Simulation summary

DFT-HSE06 gives CuIn2SnO6 in P-6m2 a maximum site-projected spin moment of 0.803 Bohr magnetons.
DFT-r2SCAN predicts that CaNiVO4 in Pmmn has a maximum site-projected spin moment of 1.600 Bohr magnetons.
DFT-PBE gives LaFeCu₄Sn in Pnma a maximum site-projected spin moment of 2.610 Bohr magnetons.
In the lab, unstrained MnCO3 (calcite, R-3c) shows an ordered moment of 5 μB (for Mn). DFT-PBEsol predicts that rhodochrosite (MnCO₃) in R-3c (-1% uniaxial strain along [11-20]) has a maximum site-projected spin moment of 4.110 Bohr magnetons, an energy relative to the unstrained structure of 0.485 meV atom⁻¹ and a uniaxial normal stress (compression negative) of -1.447 GPa.
Measurements on unstrained MnTiO3 (R3c) find an ordered moment of 3.9 μB (for Mn, 2 K, neutron diffraction). DFT (LDA) gives MnTiO3 in R3c (-2.25% biaxial strain in the (0001) plane) a maximum site-projected spin moment of 4.311 Bohr magnetons.
DFT-r2SCAN predicts that Cr₄GaSe₈ in F-43m has a maximum site-projected spin moment of 2.297 Bohr magnetons.
DFT-PBEsol gives Cs2MnTe2 in Ibam (-4.5% uniaxial strain along [010]) a maximum site-projected spin moment of 4.069 Bohr magnetons, an energy relative to the unstrained structure of 8.413 meV atom⁻¹ and a uniaxial normal stress (compression negative) of -1.413 GPa.
Experiment gives MnWO4 (wolframite, monoclinic P2/c) an ordered moment of 4.5 μB (for Mn, 9 K, neutron diffraction). DFT-r2SCAN gives MnWO₄ in P2/c (spins alternating (001) planes) a maximum site-projected spin moment of 4.383 Bohr magnetons.
DFT-PBE predicts that La3YMn4Ge4 in P4mm has a maximum site-projected spin moment of 3.250 Bohr magnetons.
PBE+U predicts that Gd₃GaO₆ in Cmc2₁ has a maximum site-projected spin moment of 6.840 Bohr magnetons.
revPBE predicts that CaFe2S4 in I41/amd (at 3 GPa) has a maximum site-projected spin moment of 1.331 Bohr magnetons.
DFT-HSE06 gives SrMnPb₂ in P4/nmm a maximum site-projected spin moment of 4.258 Bohr magnetons.
DFT-r2SCAN predicts that szomolnokite (H2FeSO5) in C2/c (+2.25% shear strain between [100] and [010]) (remark: not the ground state) has a maximum site-projected spin moment of 3.678 Bohr magnetons, an energy relative to the unstrained structure of 0.452 meV atom⁻¹ and a stress in shear of 0.619 GPa.
Experimentally, Ni (Fm-3m) has an ordered moment of 0.6 μB (for Ni, reduced to saturation at 0 K). DFT-PBE predicts that Ni (spins alternating (001) planes) has a maximum site-projected spin moment of 0.000 Bohr magnetons.
DFT-PBE predicts that Ni₄MnFe₃ in I4/mmm has a maximum site-projected spin moment of 3.011 Bohr magnetons.
DFT-HSE06 gives La₂TiFeO₆ in P4/mmm (remark: doubtful: the run may have ended in a false, metastable or unconverged electronic or spin state) a maximum site-projected spin moment of 1.562 Bohr magnetons.